braunite Mn₇SiO₁₂ was studied in r2SCAN+U, where its G equals 66 GPa and its Young's modulus of elasticity equals 178 GPa.
RbHoTe₄ in P4/nbm was studied in r2SCAN+U, where its E_f equals -1.10 eV/atom.
CaNiIn₃ in Pnma was studied in phonons alone in r2SCAN, at 300 K, where its r2SCAN electron mean free path at 300 K, including any spin-orbit correction equals 10.6 nm and its ρ_ph(300 K) equals 24.36 micro-ohm cm.
Within Meep, on r2SCAN, Co2NbGa in F-43m is found to have a wire grid polarizer contrast ratio at 365 nm of 33.0 dB and a wire grid polarizer transmission (365 nm) of 66 %.
TmTl₇ in Fm3̄m was studied in r2SCAN, from the optical spectrum, where its plasma frequency ω_p of the free electrons equals 5.70 eV.
La₃SbSe₂ in Immm was studied in PBEsol, where its average volume per atom equals 29.4 Å³ per atom.
Within r2SCAN, TaRhGe in Pnma is found to have an E_f of -0.59 eV/atom.
Within HSE06, on the structure from r2SCAN+U, CuNiV₄O₁₂ in P1̄ is found to have an electronic dielectric constant of 5.02.
Within r2SCAN, Ca₄Bi₆O₁₃ in Amm2 is found to have an average volume per atom of 16.3 Å³ per atom.
ZnNiGe2O6 in R3 (temperature: 300) was studied in r2SCAN+U (remark: without scattering by spins), where its largest eigenvalue of κ_lat (r2SCAN+U, phonon BTE, T = 300 K) equals 12.25 W m-1 K-1, its orientation-averaged κ_ph at 300 K with all elements monoisotopic (Boltzmann transport, r2SCAN with a Hubbard U correction) equals 11.68 W m-1 K-1, its lattice thermal conductivity along the a axis at 300 K from the Boltzmann transport equation with r2SCAN+U equals 12.25 W m-1 K-1, its lattice thermal conductivity along the b axis at 300 K (BTE, r2SCAN+U) equals 12.25 W m-1 K-1 and its κ_L along c at 300 K (r2SCAN+U, phonon BTE) equals 9.84 W m-1 K-1.
Experiment gives ZnS0.2Se0.8 (P63mc) a band gap of 2.84 eV (nanostructure, UV-vis absorption edge). Within HSE06, Zn5Se4S in R3m is found to have a theoretical electronic band gap of 2.51 eV.
K2CuP in Cmcm was studied in r2SCAN, where its theoretical density equals 2.76 g/cc, its E_hull (compound itself excluded from the hull) equals -28 meV/atom and its atomisation energy per atom equals 2.68 eV/atom.
CuBe₂GaS₄ in I4̄2m was studied in r2SCAN, where its highest principal lattice thermal conductivity (LTC) at 300 K from an r2SCAN phonon BTE calculation equals 21.41 W m-1 K-1.
Within r2SCAN+rVV10, Sb₂TeI in R3̄m is found to have a bulk modulus K of 23 GPa.
Cu4Al in P213 was studied in r2SCAN, where its theoretical density equals 7.66 g/cc, its E_hull (compound itself excluded from the hull) equals 39 meV/atom, its atomisation energy per atom equals 3.96 eV/atom and its DOS at E_F equals 0.26 per eV per atom.
When Bi2ZnB2O7 (phase not stated) is measured, the band gap is 3.03 eV. Bi2ZnB2O7 in Pba2 was studied in HSE06, where its theoretical electronic band gap equals 3.73 eV.
Within r2SCAN, with independent particles, CoPt2 in I41/amd is found to have an extinction coefficient k of the film at 248 nm of 2.24 and a refractive index n of the film at 248 nm of 1.29.
As measured, AgAlS2 (I-42d) has a band gap of 3.13 eV (single crystal, room-temperature gap). chalcopyrite silver thioaluminate in I4̄2d was studied in DD-r2SCANH with spin-orbit coupling, where its theoretical electronic band gap equals 3.80 eV.
Within r2SCAN+rVV10, a (211)-oriented surface of ZrZn in Pm3̄m is found to have a surface formation energy of 2.13 J m-2.
Ti₄O in Pmmm was studied in isotropic Eliashberg theory in r2SCAN, where its T_c (isotropic Migdal–Eliashberg) equals 0.3 K.
Within r2SCAN, a (170)-oriented surface of Hf₂CuGe₄ in Cmcm is found to have a surface formation energy of 1.44 J m-2.
Within r2SCAN, CsPd₄Sb₁₂ in Im3̄ is found to have a net transport spin polarization along the majority-spin direction of 0.00 %, a ħω_p (minimum over directions) of 3.71 eV, an ω_p (maximum over directions) of 3.71 eV, a resistivity scaling figure of merit ρ_0 × λ of 19.4 10⁻¹⁶ Ω m², a product of bulk resistivity and mean free path along the most favourable axis of 19.4 10⁻¹⁶ Ω m² and a resistivity–mean free path product along the least favorable axis of 19.4 10⁻¹⁶ Ω m².
Within HSEsol, Zn₂Si₂AsP₃ in C2 is found to have a static ε_r of 10.9.
Within r2SCAN, a (021)-oriented surface of MnFe₁₄Al in Cmmm is found to have a surface formation energy of 2.31 J m-2.